DFT results

Q: What does r2SCAN+U give for tetragonal Ni₄(PO₄)₃ (space group No. 122) (remark: the magnetic order is undecided)?
A: The maximum on-site magnetic moment is 1.70 Bohr magnetons, the magnetization is 0.42 T, the Fermi-level spin polarization magnitude is 100 % and the min(E_non-FM) − EFM is 2 meV per magnetic atom.

Q: What does r2SCAN, from the optical spectrum give for tetragonal HfCuGeAs (space group No. 129)?
A: The free-carrier plasma frequency ωp is 3.32 eV.

Task: estimate the HSE06 result for CuInSeS (space group Cc).
Answer: formation energy per atom -0.61 eV atom⁻¹

Task: estimate the DD-r2SCANH result for CaSO4 (space group P6222).
Answer: computed band gap 10.41 eV

Task: estimate the r²SCAN result for orthorhombic Nd₂Cu₂Cd (space group No. 65).
Answer: hyperbolic bandwidth 0.00 eV, chroma C* 10, lightness L* 78, CIELAB a* 2, CIELAB b* 10 and lowest of the three principal plasma energies 3.21 eV

Task: estimate the derived from HSE06, and from the Bethe-Salpeter equation (on r2SCAN's bands, from G0W0's gap), with any spin-orbit correction result for monoclinic SrBiO₃.
Answer: first bright exciton energy with spin-orbit correction 1.80 eV

Q: What does rev-vdW-DF2 give for monoclinic PdGeTe₄ (space group No. 10)?
A: The magnetization M is 0.00 Bohr magnetons per atom.

Task: estimate the r²SCAN result for HoIr3Ge7 (space group R-3c).
Answer: daylight transmittance at a film thickness of 10 nm 18 %, quasi-static Q_LSPR (−ε1/ε2) at 633 nm 0.00, optical reflectance for 633 nm light 50 % and polarised reflectance contrast ΔR at 633 nm 2 points

Q: What does G₀W₀@r2SCAN give for beta-NaFeO2-type magnesium silicon nitride (start: r²SCAN)?
A: The lowest direct QP gap from one-shot GW starting from r2SCAN is 6.73 eV and the r2SCAN-based G0W0 direct–fundamental gap difference is 0.45 eV.
Measurements on MgSiN2 (Pna21) find a smallest direct gap of 6.35 eV (film, optical transmittance).

Task: estimate the r2SCAN+U+rVV10 result for orthorhombic LiCoSbO₄ (space group No. 74).
Answer: magnetization M 0.00 Bohr magnetons per atom

Q: What does r2SCAN with independent particles and HSE06's gap, where absorption reaches 1 per μm give for monoclinic hafnium(IV) oxide (gap: HSE06, wavelength: 589, thickness: 500) (remark: by direct transitions alone, 0.09 eV above the indirect gap)?
A: The threshold energy hν for an absorption coefficient of 1 per micron is 5.78 eV.

Task: estimate the r2SCAN with independent particles and HSE06's gap result for rhombohedral BaCa₂(AsO₄)₂ (space group No. 148) (gap: HSE06, wavelength: 589, thickness: 500).
Answer: difference in optical absorption threshold between polarizations 0.04 eV, linear absorption coefficient at a wavelength of 589 nm 0.00 per μm, maximum theoretical power conversion efficiency (PCE) of a solar absorber layer 500 nm thick 0.0 %, electronic contribution to the relative permittivity at the independent-particle level 3.17 and Abbe number Vd 54.7

Task: estimate the r2SCAN+U result for FeGeSbO6 (space group P42nm).
Answer: formation energy per atom -1.76 eV atom⁻¹

Task: estimate the r²SCAN result for monoclinic Pd₅Ge₂ (space group No. 15).
Answer: clean-limit λL (r2SCAN, SOC-corrected where applicable) 73 nm, ξ_clean (r²SCAN, incl. spin-orbit coupling correction, if any) 1373 nm, λep⟨(ħω)²⟩ in r²SCAN, including any correction for spin–orbit coupling 56 meV² and ω_log 6.8 meV

Q: What does r²SCAN give for the (11-22) surface of Hf6ON2 (space group P-31m)?
A: The workfunction is 2.99 eV.

Q: What does r2SCAN+U give for alpha-cobalt(II) metavanadate (space group No. 12)?
A: The density ρ is 4.24 g/cm^3 and the E_compound − E_competing phases is -5 meV atom⁻¹.